monoclinic BaSr2O3 in C2/m by HSE06 hybrid DFT => volume 18.4 Å³ per atom
monoclinic CuWS4 in P2/c, under 2 GPa by HSE06 hybrid DFT => calculated E_gap 0.00 eV
tellurite (TeO2), -3% (001) biaxial strain by rev-vdW-DF2 => volume 14.8 Å³ per atom; vs lab value: unstrained TeO2 (Pbca): volume 15.36 Å³/atom (diffraction)
monoclinic FePdNi4 in C2/m by PBEsol+DMFT => largest lasting magnetic moment of any d shell in the paramagnetic regime 2.610 μB, maximum short-time (τ = 0) d-shell moment 2.812 μB